## Li2AlGaSeTe3 (space group P1)
MACE-MPA-0+D3(BJ) (machine-learned potential) results
Voigt–Reuss–Hill shear modulus: 13.94 GPa
aggregate Young's modulus Y (VRH): 37.08 GPa
highest zone-center phonon frequency of the computed cell: 362.0 cm-1
Li$_2$Al$_2$SeTe$_3$–Li$_2$Ga$_2$SeTe$_3$ mixing energy (C2 endmembers as reference): 0.156 meV/atom
Poisson's ratio (Voigt–Reuss–Hill average): 0.331
longitudinal sound speed in the polycrystalline material: 3.546 km/s

## Mn2YSi (space group R3m, No. 160)
MACE-MPA-0 (machine-learned potential) results
Voigt–Reuss–Hill shear modulus: 58.13 GPa
aggregate Young's modulus Y (VRH): 146.9 GPa
elastic constant C$_{11}$: 209.2 GPa
elastic constant C$_{12}$: 85.10 GPa
elastic constant C$_{13}$: 53.09 GPa
elastic constant C$_{33}$: 152.6 GPa

## cubic CaGeO$_3$ perovskite
PBEsol results
Voigt–Reuss–Hill shear modulus: 126.3 GPa
aggregate Young's modulus Y (VRH): 310.6 GPa
elastic constant C$_{11}$: 342.4 GPa
elastic constant C$_{12}$: 115.8 GPa
elastic constant C$_{44}$: 135.8 GPa
Poisson's ratio (Voigt–Reuss–Hill average): 0.230
measured: CaGeO3 (Pnma): shear modulus 109.5 GPa (ultrasonic interferometry with synchrotron X-rays)

## RbCdSbBr3Cl3 (space group P1)
PET-OMat-S (machine-learned potential) results
Voigt–Reuss–Hill shear modulus: 4.09 GPa
aggregate Young's modulus Y (VRH): 10.96 GPa
highest zone-center phonon frequency of the computed cell: 216.5 cm-1
RbCdSbCl$_6$–RbCdSbBr$_6$ mixing energy (P312 endmembers as reference): -0.030 meV/atom
Poisson's ratio (Voigt–Reuss–Hill average): 0.341
longitudinal sound speed in the polycrystalline material: 2.256 km/s

## K4Ba4Hg4BiSb3 (space group P-43m)
SevenNet-l3i5 (machine-learned potential) results
Voigt–Reuss–Hill shear modulus: 6.02 GPa
aggregate Young's modulus Y (VRH): 16.33 GPa
highest zone-center phonon frequency of the computed cell: 107.3 cm-1
KBaHgBi–KBaHgSb mixing energy (F$\bar{4}$3m endmembers as reference): -0.551 meV/atom
Poisson's ratio (Voigt–Reuss–Hill average): 0.357
longitudinal sound speed in the polycrystalline material: 2.192 km/s

## Ag2PbMnCl6 (space group R-3)
r2SCAN results
Voigt–Reuss–Hill shear modulus: 9.09 GPa
aggregate Young's modulus Y (VRH): 24.90 GPa
elastic constant C$_{11}$: 49.77 GPa
elastic constant C$_{12}$: 28.78 GPa
elastic constant C$_{13}$: 24.78 GPa
elastic constant C$_{33}$: 36.58 GPa

## Li$_2$Ga$_2$Se$_3$S (space group C2)
PET-MAD-S 1.6+D3(BJ) (machine-learned potential) results
Voigt–Reuss–Hill shear modulus: 20.69 GPa
aggregate Young's modulus Y (VRH): 53.31 GPa
highest zone-center phonon frequency of the computed cell: 388.7 cm-1
LiGaS$_2$–LiGaSe$_2$ mixing energy (I$\bar{4}$2d endmembers as reference): 2.652 meV/atom
Poisson's ratio (Voigt–Reuss–Hill average): 0.288
longitudinal sound speed in the polycrystalline material: 4.177 km/s

## antifluorite Mg$_2$Ge
PET-OMat-S (machine-learned potential) results
Voigt–Reuss–Hill shear modulus: 37.05 GPa
aggregate Young's modulus Y (VRH): 89.47 GPa
elastic constant C$_{11}$: 103.9 GPa
elastic constant C$_{12}$: 24.51 GPa
elastic constant C$_{44}$: 35.39 GPa
Poisson's ratio (Voigt–Reuss–Hill average): 0.207
measured: shear modulus 46.8 GPa (Voigt average from measured stiffnesses), C11 117.9 GPa (sound velocities), C12 23 GPa, C44 47 GPa (single crystal, 298 K, adiabatic)

## Hg3ZnSe2Te2 (space group R3m)
MACE-MPA-0 (machine-learned potential) results
Voigt–Reuss–Hill shear modulus: 14.41 GPa
aggregate Young's modulus Y (VRH): 38.48 GPa
elastic constant C$_{11}$: 61.21 GPa
elastic constant C$_{12}$: 29.63 GPa
elastic constant C$_{13}$: 24.22 GPa
elastic constant C$_{33}$: 72.43 GPa

## Ba$_2$Pt$_4$InSn (space group P$\bar{3}$m1)
SevenNet-0 (machine-learned potential) results
Voigt–Reuss–Hill shear modulus: 23.87 GPa
aggregate Young's modulus Y (VRH): 64.33 GPa
elastic constant C$_{11}$: 131.6 GPa
elastic constant C$_{12}$: 67.49 GPa
elastic constant C$_{13}$: 36.82 GPa
elastic constant C$_{33}$: 101.8 GPa

## Al$_4$SeS$_3$Te$_2$ (space group Cm)
PET-OMAD-S+D3(BJ) (machine-learned potential) results
Voigt–Reuss–Hill shear modulus: 21.46 GPa
aggregate Young's modulus Y (VRH): 51.79 GPa
highest zone-center phonon frequency of the computed cell: 477.4 cm-1
Al$_2$Se$_2$Te–Al$_2$S$_2$Te mixing energy (I41md endmembers as reference): 0.638 meV/atom
Poisson's ratio (Voigt–Reuss–Hill average): 0.206
longitudinal sound speed in the polycrystalline material: 3.955 km/s

## RbCdSbBr2Cl4 (space group C2)
PBEsol results
Voigt–Reuss–Hill shear modulus: 4.54 GPa
aggregate Young's modulus Y (VRH): 12.25 GPa
highest zone-center phonon frequency of the computed cell: 232.0 cm-1
RbCdSbCl$_6$–RbCdSbBr$_6$ mixing energy (P312 endmembers as reference): -0.474 meV/atom
Poisson's ratio (Voigt–Reuss–Hill average): 0.348
longitudinal sound speed in the polycrystalline material: 2.392 km/s